Calculated properties

Within PET-MAD-S 1.6 (machine-learned potential), In$_2$GaN$_2$Sb (space group P3m1) is found to have a C$_{11}$ of 145.5 GPa, a C$_{12}$ of 69.84 GPa, a C$_{13}$ of 13.23 GPa, a C$_{33}$ of 105.2 GPa and a C$_{44}$ of -1.13 GPa. ZnScAlS4 (space group R3m) (at 4 GPa) was studied in DFT (LDA), where its calculated bandgap energy equals 0.88 eV. Ta$_2$NbVO$_{10}$ (space group Amm2) was studied in r2SCAN+D3(BJ) (remark: doubtful), where its hole conductivity effective mass (directional harmonic mean) equals 2.745 m_0. Within DFT-r2SCAN, yttrium tantalate (space group I$\bar{4}$m2) is found to have a calculated bandgap energy of 3.12 eV. When YTaO4 (phase not stated) is measured, the optical gap is 5.0 eV (luminescence excitation spectrum). Within SevenNet-0 (machine-learned potential), La3Si2N3O4 (space group I-4m2) is found to have an enthalpy of formation of -2.23 eV per atom. Within PET-OMAD-S (machine-learned potential), Pb$_3$C$_2$Ge (space group I$\bar{4}$m2) is found to have a C$_{44}$ of 35.39 GPa, a Hill-averaged Poisson ratio of 0.311, a speed of sound (longitudinal, polycrystalline) of 3.353 km/s, a transverse wave speed c$_T$ in a polycrystalline solid of 1.755 km/s and a θ$_D$ from the mean sound velocity of 207.8 K. Within DFT (LDA), 2H-aluminum phosphide (-1.2% equibiaxial strain in (11$\bar{2}$0)) is found to have a calculated direct band gap of 2.226 eV. As measured, unstrained AlP (cubic, F-43m) has a smallest direct gap of 3.6 eV (4.2 K, at Γ point). Ru$_2$FeTa (space group Fm$\bar{3}$m) was studied in DFT-PBEsol, where its total magnetic moment per atom equals 1.14 Bohr magnetons per atom. Within DFT-r2SCAN, stannite copper zinc germanium sulfide (space group I$\bar{4}$2m) is found to have a Hill-averaged shear modulus G$_H$ of 37.10 GPa, a Young's modulus (Voigt–Reuss–Hill average) of 96.92 GPa, a C$_{11}$ of 113.8 GPa, a C$_{12}$ of 68.95 GPa and a C$_{13}$ of 67.67 GPa. BiTaS$_2$Se$_2$ (space group Cm) (uniaxial strain ∥ [010]: +1.5%) was studied in PBE+D3(BJ), where its average DOS within approximately ±0.2 eV of the Fermi level equals 0.246 states/eV per atom, its energy difference ΔE with respect to the unstrained lattice equals 1.419 meV atom⁻¹ and its σ (uniaxial, tension positive) equals 1.331 GPa. Zn$_4$SSe$_2$Te (space group P3m1) (+2.4% equibiaxial strain in (0001)) was studied in DFT-PBE, where its calculated direct band gap equals 0.351 eV. Within DFT-PBEsol, TaNbC$_2$ (space group P4/mmm) is found to have a bulk modulus B$_0$ of 334 GPa. Within DFT-PBEsol, a sheet of antimony trisulfide (under an in-plane biaxial strain of -1.5%) is found to have an electron affinity of 4.14 eV. Nb$_6$AlSb (space group Pm$\bar{3}$) (uniaxial strain ∥ [111]: +1.5%) was studied in DFT-PBE, where its average volume per atom equals 18.1 Å^3/atom. RbGeBrI$_2$ (space group Cm) was studied in DFT-PBE, where its average volume per atom equals 44.5 Å^3/atom. 4H-germanium ([1$\bar{1}$00]–[11$\bar{2}$0] shear strain: +5.4%) was studied in DFT-r2SCAN, where its lowest optical phonon frequency at Γ (imaginary shown as negative) equals 50.10 cm-1. Within DFT-PBEsol, Zn$_3$SiS (space group P3m1) is found to have an enthalpy of formation of -0.07 eV per atom. Within GLLB-SC, TiSiC2 (space group P63mc) (-1.5% uniaxial strain along [1-100]) is found to have a hole conductivity effective mass (directional harmonic mean) of 0.779 m_0. Within DFT-PBEsol, TaTiC (space group P3m1) is found to have an enthalpy of formation of -0.65 eV per atom. SnSi3C2Ge2 (space group Pmm2) (-2.4% biaxial strain in the (100) plane) was studied in PBE+D3, where its average DOS within approximately ±0.2 eV of the Fermi level equals 0.220 states/eV per atom. Within PET-OMat-S (machine-learned potential), Fe$_3$In (space group Pm$\bar{3}$m) is found to have an average volume per atom of 13.8 Å^3/atom. Within DFT-PBE, Ga$_5$P$_4$As (space group R3m) (remark: doubtful) is found to have a total (electronic + ionic) dielectric constant of 13.4. Al$_3$GaO$_6$ (space group R$\bar{3}$) (-2% equibiaxial strain in (0001)) was studied in DFT-PBEsol, where its unit-cell parameter a equals 4.734 Å, its cell parameter along the c axis equals 26.60 Å, its ρ$_{calc}$ equals 4.761 g/cm^3, its mean distance to the closest neighbouring atom equals 1.848 Å, its smallest first-neighbour distance of aluminum equals 1.831 Å and its longest Al bond length in the first coordination shell equals 1.973 Å. Within MACE-MPA-0 (machine-learned potential), ScNbNi2 (space group Pm) (+1.5% uniaxial strain along [001]) is found to have an energy difference ΔE with respect to the unstrained lattice of 0.656 meV atom⁻¹ and a σ (uniaxial, tension positive) of 0.986 GPa. Within TASK, Re$_2$S$_4$Cl$_5$ (space group P1) is found to have a total magnetic moment per atom of 0.09 Bohr magnetons per atom. Ta$_3$CS$_2$ (space group Amm2) was studied in DFT-r2SCAN, where its average DOS within approximately ±0.4 eV of the Fermi level equals 0.449 states/eV per atom. Li$_{13}$Al$_5$ (space group P$\bar{3}$m1) was studied in DFT-PBE, where its average DOS within approximately ±0.4 eV of the Fermi level equals 0.363 states/eV per atom. ZrHf$_2$SSe$_5$ (space group P3m1) (uniaxial strain ∥ [0001]: +0.5%) was studied in rVV10, where its energy difference ΔE with respect to the unstrained lattice equals 0.079 meV atom⁻¹ and its σ (uniaxial, tension positive) equals 0.196 GPa. Within PBE+rVV10L, ScCu2 (space group I4/mmm) (+1.6% biaxial strain in the (001) plane, other dimensions held) is found to have an average DOS within approximately ±0.2 eV of the Fermi level of 0.402 states/eV per atom, an average Fermi velocity of 4.963 10⁵ m/s, an energy difference ΔE with respect to the unstrained lattice of 4.727 meV atom⁻¹ and a mean in-plane stress σ$_∥$ (positive = tensile) of 3.325 GPa. Within PET-OMAD-S (machine-learned potential), NaCl-type lanthanum phosphide ([110]–[001] shear strain: +2.4%) is found to have an energy difference ΔE with respect to the unstrained lattice of 0.404 meV atom⁻¹ and a τ$_{shear}$ of 0.192 GPa. HfZrO4 (space group I41/a) was studied in LAK, where its calculated bandgap energy equals 5.02 eV. Within PBE0@PBE, WMoS$_2$Se$_2$ (space group P3m1) (at p = 0.5 GPa) is found to have a calculated bandgap energy of 1.79 eV. As measured, WMoS2Se2 (alloy, P63/mmc) has an optical gap of 1.74 eV (nanostructure, UV-Vis absorbance).